Simulation summary

| Crystal | Symmetry | Case | Method | Remark | Volume [Å³/atom] | experiment |
|---|---|---|---|---|---|---|
| ordered AlSe₀.₅S₀.₅ | #187 | -1.2% biaxial strain in the (0001) plane | DFT (LDA) | - | 22 | - |
| Ag₂HCl | #166 | - | DFT-PBEsol | - | 15 | - |
| scheelite-type calcium selenate | - | - | PET-OMAD-S+D3(BJ) (machine-learned potential) | - | 12 | - |
| AlY₂Si₂ | #71 | +4.5% uniaxial strain along [010] | DFT-r2SCAN | - | 21 | unstrained AlY2Si2 (Immm): volume 20.17 Å³/atom (diffraction) |
| GaScO₃ | #161 | -1% biaxial strain in the (0001) plane | DFT-PBEsol | - | 11 | - |
| Sn₂Ag | #191 | at 6 GPa | DFT-PBE | - | 23 | - |
| Ga4TeSeS2 | P3m1 | -0.8% biaxial strain in the (0001) plane | PET-MAD-S 1.6+D3(BJ) (machine-learned potential) | - | 24 | - |
| GaCuBTe₄ | #82 | - | PET-OMAD-S (machine-learned potential) | - | 25 | - |
| Sc2GaN3 | P3m1 | - | DFT-PBEsol | - | 13 | - |
| Ba₂YNbO₆ (BYNO) | #225 | - | SevenNet-0 (machine-learned potential) | - | 16 | volume 14.99 Å³/atom (diffraction) |
| Li₂Ca | #139 | - | PET-OMAD-S (machine-learned potential) | - | 27 | Li2Ca (Fd-3m): volume 28.94 Å³/atom (diffraction) |
| RuTiSr₂O₆ | #123 | -1.5% uniaxial strain along [100] | DFT-PBE | - | 12 | - |
| ordered Sn₀.₂₅Si₀.₂₅Ge₀.₅ | #160 | +1% biaxial strain in the (0001) plane | DFT-PBE | - | 26 | - |
| ordered Zr₀.₅Ti₀.₅SSe | #164 | - | PBE+D3(BJ) | - | 21 | - |
| Mn2FeNi9 | Cmmm | +1% biaxial strain in the (001) plane | DFT-PBEsol | - | 11 | - |
| Ru4RhCoAl6 | P4mm | +0.75% biaxial strain in the (001) plane | DFT-PBE | - | 13 | - |
| ordered PbS₀.₅Se₀.₅ | #25 | - | WC | doubtful | 28 | - |
| Ni₂CuO₄ | #227 | - | DFT-PBEsol | - | 9 | - |
| Cu₂La | #191 | - | DFT (LDA) | - | 19 | volume 20.76 Å³/atom (diffraction) |
| Co₃Fe₄ | #146 | at 2.5 GPa | DFT-PBE | - | 11 | - |
| In3GaN4 | Pm | -1.5% biaxial strain in the (001) plane | CHGNet 0.3.0+D3(BJ) (machine-learned potential) | - | 14 | - |
| VCoPb₂O₆ | #25 | - | DFT-PBEsol | - | 13 | - |
| ordered Rb₀.₅K₀.₅Au | #225 | - | DFT-PBE | - | 35 | - |
| γ-TeO2 | P212121 | +1% biaxial strain in the (100) plane | SevenNet-l3i5 (machine-learned potential) | - | 17 | unstrained TeO2 (P212121): volume 15.23 Å³/atom (diffraction) |
| h-boron nitride | - | -0.5% biaxial strain in the (0001) plane | optB88-vdW | - | 9 | unstrained BN (P63/mmc): volume 9.04 Å³/atom (diffraction) |
| Heusler SnMnNi₂ | #225 | - | WC | - | 13 | volume 13.91 Å³/atom (diffraction) |
| Ni₂Pt | #139 | - | DFT-PBE | - | 13 | - |
| YLaH₆O₆ | #174 | -1.2% biaxial strain in the (0001) plane | DFT-PBEsol | - | 9 | - |
| TaPbO₃ | #221 | - | MACE-MPA-0 (machine-learned potential) | - | 14 | - |
| Nd₂O₂Se (neodymium oxyselenide) | #164 | - | DFT-PBEsol | - | 18 | volume 19.12 Å³/atom (diffraction) |
| PbCsClI₂ | #47 | at 3 GPa | PET-OMAD-S (machine-learned potential) | - | 37 | - |
| Ca₃P₂As₄Cl₄ | #156 | - | rev-vdW-DF2 | - | 24 | - |